Formula & Symmetry & System & Functional & Remark & Calculated band gap [eV] & measured \\
\hline
ScRh$_6$C$_2$S$_2$ & #6 & in the unit cell of ScRh$_6$C$_2$Se$_2$ & BLYP & - & 0.00 & - \\
KAlHf$_2$O$_6$ & #38 & - & PBEsol & - & 3.09 & - \\
ZnSe & #194 & - & AM05 & - & 0.00 & ZnSe (F-43m): band gap 2.58 eV (298 K, direct) \\
Au$_{2}$Cs$_{2}$Br$_{5}$Cl & Fmm2, orthorhombic & - & PBE & - & 0.76 & - \\
P$_2$Se$_5$ & #43 & (100) plane strained biaxially by +2.4%, remaining dimensions unchanged & HSE06 & - & 1.31 & - \\
Ta$_2$NbAsO$_{10}$ & #6 & 20 GPa & PBE & - & 0.52 & - \\
WNb$_2$CrN$_4$ & #164 & - & PBE & not the ground state & 0.00 & - \\
ordered Ga$_{0.5}$Al$_{0.5}$P$_{0.5}$Sb$_{0.5}$ & #8 & - & HSE06@PBE & - & 1.08 & - \\
Ge$_2$SiC & #187 & 6 GPa & LDA+SOC & - & 0.00 & - \\
ordered InP$_{0.75}$Sb$_{0.25}$ & #160 & - & HSE06+D4 & - & 0.00 & - \\
AuPb$_2$Sn$_2$ & #41 & - & r²SCAN & - & 0.00 & - \\
ordered K$_{0.8}$Na$_{0.2}$Cl & #12 & -1% (001) biaxial strain & PBE & - & 5.04 & - \\
Ag$_3$LiCl$_2$Br$_2$ & #166 & 1 GPa & PBE & - & 1.29 & - \\
InTe & #160 & - & LDA (VWN) & doubtful: the gap is so narrow that the bands may be crossed or inverted & 0.09 & InTe (I4/mcm): band gap 0.22 eV (polycrystal, optical absorption) \\
ordered In$_{0.5}$Ga$_{0.5}$P$_{0.5}$As$_{0.5}$ & #115 & -3.6% (110) biaxial strain & HSE06@PBE & - & 0.98 & - \\
ordered Ge$_{0.25}$Si$_{0.75}$O$_2$ & #42 & 12 GPa & HSE06@PBE & - & 6.86 & - \\
GeSi2N4 & R3m & at 4 GPa & GFN1-xTB (tight binding) & - & 2.91 & - \\
CuClBr & - & sheet, on the lattice of NiClBr & PBEsol & - & 0.00 & - \\
ReAl & #123 & in the unit cell of MnAl & PBE & - & 0.00 & - \\
InCu$_3$O$_2$ & #166 & +1.2% (0001) biaxial strain & PBEsol & - & 0.00 & - \\
Pd$_3$Nb$_2$Se$_8$ & #55 & 3 GPa & PBE & - & 0.32 & - \\
ordered Hf$_{0.25}$Zr$_{0.75}$O$_2$ & #115 & - & PBE & - & 4.11 & - \\
Ge$_2$P$_2$Te & - & sheet & PW91 & - & 0.00 & - \\
β-BiI & #12 & - & HSE06 & - & 1.23 & band gap 0.12 eV (at 316 K, by angle-resolved photoemission, on a single crystal) \\